DFT results

Compound  Symmetry  Method  Formation energy [eV per atom]  experiment
Pt$_2$Al$_3$  P$\bar{3}$m1  LDA  -1.02  formation enthalpy = -475 kJ/mol (quoted from the de Boer and Pretorius compilations)